First-principles data

## OsSb2 (Pnnm)
vdW-DF-cx results
a-axis length: 5.968 Å
b lattice parameter: 6.706 Å
cell parameter along the c axis: 3.213 Å
measured: a = 5.912, b = 6.653, c = 3.196 Å (diffraction, on the paper's own axes)